{"compound": "Al2AsIn4P3Sb2", "space_group": "R3", "method": "vdW-DF2", "volume [Å³ per atom]": 30}
{"compound": "LuO3Y", "space_group": "Pnma", "system": "+1.5% (100) biaxial strain", "method": "DFT-PBEsol", "volume [Å³ per atom]": 14}
{"compound": "Mg2HgZnS4", "space_group": "R3m", "method": "DFT-PBEsol", "volume [Å³ per atom]": 22}
{"compound": "Sr2PtAuGa12", "space_group": "I4/mmm", "method": "DFT (r2SCAN)", "volume [Å³ per atom]": 20}
{"compound": "C4NbRu5", "space_group": "P4/mmm", "method": "LAK", "volume [Å³ per atom]": 11}
{"compound": "ordered W0.5Mo0.5S0.5Te1.25Se0.25", "space_group": "Cm", "method": "HSE06+D3", "volume [Å³ per atom]": 23}
{"compound": "hexagonal strontium nickelate", "system": "6 GPa", "method": "hybrid DFT (HSE06)", "volume [Å³ per atom]": 11}
{"compound": "Rb2Ag2HfSe4", "space_group": "C222", "method": "DFT (LDA)", "volume [Å³ per atom]": 27}
{"compound": "Nb2V9", "space_group": "C2/m", "method": "DFT-PBEsol", "volume [Å³ per atom]": 14}
{"compound": "CGe13Si2", "space_group": "P3m1", "system": "+1% (0001) biaxial strain", "method": "DFT (r2SCAN)", "volume [Å³ per atom]": 21}
{"compound": "AsCl3", "space_group": "R-3", "system": "at 8 GPa", "method": "PET-MAD-S 1.6+D3(BJ) (machine-learned potential)", "volume [Å³ per atom]": 21}
{"compound": "stannite Ag2Se4SiZn", "method": "hybrid DFT (HSE06)", "volume [Å³ per atom]": 24}
{"compound": "InMn4Zr", "space_group": "F-43m", "system": "all spins aligned parallel", "method": "DFT (LDA)", "remark": "doubtful", "volume [Å³ per atom]": 13}
{"compound": "Fe6GaGe", "space_group": "P4/mmm", "method": "rSCAN", "volume [Å³ per atom]": 12}
{"compound": "BaFeLaO6Sn", "space_group": "Pc", "system": "ferromagnetic (001) planes stacked antiferromagnetically", "method": "DFT-PBEsol", "volume [Å³ per atom]": 13}
{"compound": "MgLaCu2Sb2", "space_group": "P-3m1", "method": "MS0", "volume [Å³ per atom]": 21}
{"compound": "cubic perovskite NbO3Sr", "system": "5 GPa", "method": "MS0", "volume [Å³ per atom]": 13, "expt.": "NbO3Sr (Pnma) at ambient pressure: volume = 13.07 Å³/atom (diffraction)"}
{"compound": "NO2SrTa", "space_group": "Ima2", "system": "-3% (001) biaxial strain", "method": "DFT-PBEsol", "volume [Å³ per atom]": 13}
{"compound": "YNbSe4", "space_group": "C2/c", "system": "+2.25% biaxial strain in the (100) plane", "method": "DFT (r2SCAN)", "volume [Å³ per atom]": 26}
{"compound": "Be2Cd3S3Te2", "space_group": "I-4m2", "method": "DFT-PBEsol", "volume [Å³ per atom]": 24}
{"compound": "ZrCrW", "space_group": "P-4m2", "method": "DFT (r2SCAN)", "volume [Å³ per atom]": 17}
{"compound": "La4OPb2", "space_group": "I4/mmm", "system": "ε_[100] = -2.4%, uniaxial", "method": "DFT (r2SCAN)", "volume [Å³ per atom]": 30}
{"compound": "C3In6N2", "space_group": "R-3m", "method": "hybrid DFT (HSE06)", "volume [Å³ per atom]": 16}
{"compound": "CdH3I3S", "space_group": "P1", "method": "r2SCAN+D3(BJ)", "volume [Å³ per atom]": 29}
{"compound": "CoIrZr2", "space_group": "R-3m", "method": "HSE12s", "volume [Å³ per atom]": 17}
{"compound": "TiSnTaS6", "space_group": "P3m1", "method": "HSE06+D3(BJ)", "volume [Å³ per atom]": 19}
{"compound": "Sb2SeSr4", "space_group": "I4/mmm", "method": "AM05", "volume [Å³ per atom]": 38}
{"compound": "TiNb4", "space_group": "C2/m", "method": "r2SCAN+rVV10", "volume [Å³ per atom]": 18}
{"compound": "BiNaRb2", "space_group": "P63/mmc", "method": "DFT (LDA)", "volume [Å³ per atom]": 39}
{"compound": "AgYF4", "space_group": "P4/mmm", "method": "PET-MAD-S 1.6+D3(BJ) (machine-learned potential)", "volume [Å³ per atom]": 14}
{"compound": "Au9MnNb2", "space_group": "P4/mmm", "method": "optPBE-vdW", "remark": "doubtful", "volume [Å³ per atom]": 18}
{"compound": "CuPd2Sc3", "space_group": "P-3m1", "method": "DFT-PBEsol", "volume [Å³ per atom]": 17}